MACE-MPA-0 (machine-learned potential) run on PtPdCo2Si4 (Pm), -3% uniaxial strain along [010] finished: V/N = 13.2 Å³ per atom
GGA-PBE run on Al2Ga4P3Sb3 (P-4m2), -2.4% uniaxial strain along [110] finished: V/N = 24.9 Å³ per atom
DFT-LDA run on As2AlB3N6 (P3m1), at 8 GPa finished: near-Fermi-level density of states (DOS, window half-width ≈ 0.4 eV) = 0.179 states/eV per atom
PET-OMat-S (machine-learned potential) run on NiTiZr2Si4 (Pm), -2% uniaxial strain along [010] finished: V/N = 15.5 Å³ per atom
DFT-LDA run on wurtzite cadmium(II) telluride finished: harmonic mean of the directional hole effective masses = 0.164 m_0; vs experiment: CdTe (zincblende, F-43m): hole mass 0.63 m_e (300 K)
SevenNet-l3i5 (machine-learned potential) run on Pt3ZrSi4 (Pm), +1.5% biaxial strain in the (001) plane finished: elastic strain energy = 2.854 meV atom⁻¹, average of the two in-plane principal stresses (tension taken as positive) = 1.782 GPa
GGA-PBEsol run on perovskite AlTi3C finished: lowest optical phonon frequency at Γ (imaginary shown as negative) = 226.8 cm⁻¹
r²SCAN run on NiFeRb2F6 (R3m) finished: total magnetic moment per atom = 0.20 μB/atom
GGA-PBEsol run on HgRu3C (Pm-3m), -1% uniaxial strain along [110] (remark: doubtful) finished: highest spin magnetic moment among all atomic sites = 0.000 μ_B, elastic strain energy = 1.265 meV atom⁻¹, uniaxial stress (tension positive) = -3.013 GPa
GFN1-xTB (tight binding) run on ordered W0.25Mo0.75Se2 (P-6m2), +0.5% uniaxial strain along [1-100] finished: V/N = 19.8 Å³ per atom
PET-OMat-S (machine-learned potential) run on CuBa2O2Te (P4/mmm), +1% uniaxial strain along [001] finished: V/N = 23.0 Å³ per atom
DFT-LDA run on InScMn2O6 (P-3m1), spins ferromagnetic finished: near-Fermi-level density of states (DOS, window half-width ≈ 0.2 eV) = 0.155 states/eV per atom, spin polarization near EF = -34.89 %, highest spin magnetic moment among all atomic sites = 3.052 μ_B
rev-vdW-DF2 run on WSeTe (P6_3mc) finished: V/N = 23.6 Å³ per atom
WC run on lutetium scandium oxide (P3m1) finished: V/N = 11.7 Å³ per atom
PET-MAD-S 1.6 (machine-learned potential) run on ordered W0.5Mo0.5Se2, nanosheet (remark: without LO-TO splitting) finished: top zone-centre optical mode = 339 cm⁻¹
GGA-PBE run on ordered In0.5Ga0.5As (Cm) finished: ΔHf = -0.27 eV/atom
GGA-PBE run on Cd2BaP2 (P-3m1), +1.6% biaxial strain in the (0001) plane finished: relative change in the (0001) interplanar spacing = -1.022 %
GGA-PBEsol run on KLaHfBiO6 (F-43m) finished: lattice parameter along the a axis = 8.397 angstrom, ρ = 7.421 g/cc, mean distance to the closest neighbouring atom = 2.231 angstrom
GGA-PBE run on YAl5N6 (P2/m) (remark: doubtful: it includes the strain energy of another functional's geometry) finished: ΔHf = -1.15 eV/atom
HSE run on BaSrTiZrO6 (F-43m) finished: calculated energy gap = 3.93 eV
GGA-PBE run on Ba2PbSnO6 (P4/mmm) finished: V/N = 16.1 Å³ per atom
MACE-MPA-0+D3(BJ) (machine-learned potential) run on scandium orthoaluminate (I4/mcm), at 12 GPa finished: V/N = 8.9 Å³ per atom; vs experiment: ScAlO3 (Pnma) at ambient pressure: volume 9.30 Å³/atom (293 K, diffraction)
GGA-PBE run on BaNCTeCl (P2_1/m), +1.2% biaxial strain in the (100) plane finished: elastic strain energy = 0.549 meV atom⁻¹, average of the two in-plane principal stresses (tension taken as positive) = 0.320 GPa
GGA-PBEsol run on ZnAg2Li4Si (R3m) finished: ρ = 4.870 g/cc, mean distance to the closest neighbouring atom = 2.594 angstrom, lattice parameter along the a axis = 4.330 angstrom, cell length c = 21.23 angstrom, average Si-site bond length (8 nearest neighbors) = 2.629 angstrom